PET-OMAD-S (machine-learned potential) run on CdSSe2Te3Zn5 (space group Cm) finished: bulk modulus B0 = 53 GPa
PET-OMat-S (machine-learned potential) run on A15 IrV3 (space group Pm-3n) finished: mean atomic volume = 13.7 Å³/atom; vs measured: volume = 13.70 Å³/atom (diffraction)
PBEsol run on AlGaNbTi (space group Pmmm) finished: bulk modulus B0 = 143 GPa
HSE06 run on Sn5Si3 (space group Amm2) finished: mean atomic volume = 28.9 Å³/atom
PBEsol run on Hf2GaN (space group P63/mmc), +1.5% uniaxial strain along [1-100] finished: mean atomic volume = 15.2 Å³/atom
MACE-MPA-0 (machine-learned potential) run on Ag4PdSc (space group F-43m) finished: heat of formation = -0.10 eV/atom
HSE06 run on full-Heusler AlCo2Fe finished: lowest zone-centre optic mode frequency (negative when imaginary) = 238.7 cm-1
PET-OMAD-S (machine-learned potential) run on AuSnTiZn (space group Pmmm) finished: lowest zone-centre optic mode frequency (negative when imaginary) = 43.24 cm-1